full-Heusler AlCo<sub>2</sub>Mn; TASK; theoretical band-gap energy 0.00 eV
Sc4SSeTe4 (Cm); HSE06+D3(BJ); theoretical band-gap energy 1.27 eV
ordered Mg<sub>2</sub>SnS<sub>1.5</sub>Te<sub>1.5</sub> (P3m1); B1WC; theoretical band-gap energy 0.63 eV
Ag2GeS3 (Cmc21); Hartree-Fock; theoretical band-gap energy 8.49 eV [experiment: optical gap 2.04 eV (extrapolated as for an indirect gap, at an unstated temperature, by diffuse reflectance, on a polycrystalline sample)]
Zn<sub>2</sub>MgO<sub>3</sub> (P3m1); optB88-vdW; theoretical band-gap energy 1.24 eV [experiment: Zn2MgO3 (alloy, P63mc): band gap 3.99 eV (film, optical transmission)]
Al<sub>2</sub>B<sub>2</sub>N<sub>3</sub>As (Imm2); HSEsol; theoretical band-gap energy 2.00 eV
α-carbon tetrafluoride (C2/c), under an applied pressure of 2 GPa; HSE06+D3; theoretical band-gap energy 12.30 eV
Sn<sub>2</sub>HfS<sub>2</sub>Te<sub>2</sub>Se<sub>2</sub> (C2/m), using the TiSn<sub>2</sub>S<sub>2</sub>Te<sub>2</sub>Se<sub>2</sub> cell parameters; HSE06+D3(BJ); theoretical band-gap energy 0.00 eV